{"compound": "half-Heusler BiCoZr", "method": "WC", "formation energy [eV/atom]": -0.52}
{"compound": "Co3Ni3Cd2N2", "space_group": "P4mm", "method": "DFT-LDA", "remark": "doubtful: it includes the strain energy of another functional's geometry", "formation energy [eV/atom]": -0.22}
{"compound": "ScCu2AlO4", "space_group": "P-3m1", "method": "SevenNet-l3i5+D3(BJ) (machine-learned potential)", "formation energy [eV/atom]": -2.18}
{"compound": "CsCl-type PtSc", "method": "r2SCAN meta-GGA", "formation energy [eV/atom]": -1.32, "experimental value": "formation enthalpy = -209.6 kJ/mol"}